{"compound": "HfWN2", "space_group": "Cm, #8", "method": "PET-OMAD-S (machine-learned potential)", "mean atomic volume [Å³/atom]": 10.8}
{"compound": "L12 Ni3Fe", "space_group": "Pm-3m, #221", "system": "pressure: 7.5 GPa", "method": "LDA", "net magnetization [μB/atom]": 1.15, "experiment": "Ni3Fe (Pm-3m) at ambient pressure: saturation moment per atom 1.183 μB (magnetic induction)"}
{"compound": "WGeSi", "space_group": "Cm, #8", "method": "PBEsol", "mean atomic volume [Å³/atom]": 14.2}
{"compound": "WZrSe4", "space_group": "P3m1, #156", "system": "in the WPtSe4 lattice", "method": "HSE06", "calculated energy band gap [eV]": 0.00}
{"compound": "TaPtS2Se2", "space_group": "C2/m, #12", "method": "rVV10", "formation energy [eV per atom]": -0.54}
{"compound": "alpha-V2O5", "space_group": "Pmmn", "method": "r²SCAN+D3(BJ)-ATM", "εs": 17.3, "experiment": "static permittivity 14"}
{"compound": "Zr5C2N3", "space_group": "R-3m", "system": "on the lattice of Nb5C2N3", "method": "PBE", "calculated energy band gap [eV]": 0.00}
{"compound": "AgCrS2", "space_group": "R3m, #160", "system": "+2% [0001] uniaxial strain", "method": "r2SCAN", "mean atomic volume [Å³/atom]": 18.4, "experiment": "unstrained AgCrS2 (R3m): volume 17.93 Å³/atom (4 K, diffraction)"}
{"compound": "Zr4Co2In5", "space_group": "P2/m", "system": "-1.5% biaxial strain in the (001) plane", "method": "PET-OMAD-S (machine-learned potential)", "mean atomic volume [Å³/atom]": 19.4}
{"compound": "LiNiRuO4", "space_group": "P21", "method": "PBE+U", "net magnetization [μB/atom]": 0.00}
{"compound": "Al3PAsSb", "space_group": "P3m1, #156", "system": "-1% [11-20] uniaxial strain", "method": "PBE", "strain energy per atom [meV atom⁻¹]": 0.784, "σ (uniaxial, tension positive) [GPa]": -0.994}
{"compound": "MgCoO3", "space_group": "R-3, #148", "method": "r²SCAN+rVV10", "isotropic shear modulus μ (Hill approximation) [GPa]": 96.14, "isotropic Young's modulus in the Voigt–Reuss–Hill (VRH) scheme [GPa]": 247.7, "C11 [GPa]": 351.7, "C12 [GPa]": 159.7, "C13 [GPa]": 114.1, "C33 [GPa]": 292.2}